First-principles data

[DFT-r2SCAN] CdZn4O5 (Immm): volume = 11 Å³ per atom
[DFT-r2SCAN] In11Ta5 (P4mm): volume = 20 Å³ per atom
[MACE-MPA-0 (machine-learned potential)] CoRu3 (Pmm2): volume = 13 Å³ per atom
[r2SCAN+rVV10] CO2 (P42/mnm) (remark: doubtful): volume = 13 Å³ per atom [measured: CO2 (Pa-3): volume = 14.82 Å³/atom (150 K, diffraction)]
[DFT-PBEsol] HgAsSb (P3m1): volume = 25 Å³ per atom
[AM05] Cr3Si (Pm-3n), (001) biaxial strain, ε = +3%: volume = 12 Å³ per atom [measured: unstrained Cr3Si (Pm-3n): volume = 11.81 Å³/atom (diffraction)]
[rVV10] Al8Cu4Zr (I4/mmm): volume = 15 Å³ per atom
[EAM (force field)] D019 MoCo3 (P63/mmc), +0.5% biaxial strain in the (0001) plane: volume = 12 Å³ per atom [measured: unstrained MoCo3 (P63/mmc): volume = 11.69 Å³/atom (diffraction)]
[SevenNet-l3i5 (machine-learned potential)] AlGaHgSe3Te (P1): volume = 29 Å³ per atom
[r2SCAN+rVV10] RhFe4Ti5 (P4/mmm) (remark: doubtful): volume = 13 Å³ per atom
[DFT-HSE06] gamma-TiCu (P4/nmm): volume = 14 Å³ per atom [measured: volume = 14.22 Å³/atom (diffraction)]
[r2SCAN-L] Ga2Ag6Ca (P4/mmm): volume = 19 Å³ per atom
[DFT-HSE06] Ta2Ca2O7 (Fd-3m), (001) biaxial strain, ε = +2%: volume = 13 Å³ per atom [measured: unstrained Ta2Ca2O7 (Fd-3m): volume = 12.67 Å³/atom (diffraction)]
[rVV10] C5H5Cl3Ti (P21/m), at a pressure of 0.5 GPa: volume = 13 Å³ per atom [measured: C5H5Cl3Ti (P21/m) at ambient pressure: volume = 14.71 Å³/atom (296 K, diffraction)]
[DFT-PBEsol] Hf2S (P63/mmc), uniaxial strain ε = -1.6% along [1-100]: volume = 19 Å³ per atom
[PET-OMat-S (machine-learned potential)] Ti2MnRh2PdGa2 (P-4m2): volume = 14 Å³ per atom
[PET-MAD-S 1.6 (machine-learned potential)] Al3Ga2PdMg3 (P-62m): volume = 18 Å³ per atom
[DFT-r2SCAN] Be8CoIrAl2 (P-4m2), at 3 GPa: volume = 9 Å³ per atom
[DFT-r2SCAN] GaAu3La4 (Pmm2): volume = 28 Å³ per atom
[DFT-r2SCAN] In5Cu3Co2 (P3m1), at a pressure of 16 GPa: volume = 15 Å³ per atom
[DFT-r2SCAN] Sr2Au6Ge (Fm-3m): volume = 22 Å³ per atom
[TPSS] Ca2BaNP (P4/mmm), at a pressure of 4.5 GPa: volume = 23 Å³ per atom
[DFT-PBEsol] In5BN5P (Cm): volume = 15 Å³ per atom
[rev-vdW-DF2] Hf2VSSe5 (Cm): volume = 23 Å³ per atom
[r2SCAN+D3(BJ)-ATM] ilmenite CdSnO3 (R-3): volume = 13 Å³ per atom
[rev-vdW-DF2] Sn2NbS5Se (P3m1): volume = 22 Å³ per atom
[rVV10] WNb2Se6 (C2/m): volume = 23 Å³ per atom
[DFT-HSE06] Sc6Zn4CdSi (Cmmm): volume = 19 Å³ per atom
[r2SCAN-L] Cr3Rh4 (I4/mmm): volume = 13 Å³ per atom
[DFT (LDA)] TiMnCl6 (R-3): volume = 20 Å³ per atom
[DFT-PBEsol] AgCo2S4 (Fd-3m): volume = 16 Å³ per atom
[DFT-r2SCAN] SnGeSeTe (R3m), (10-10) biaxial strain, ε = +1%: volume = 29 Å³ per atom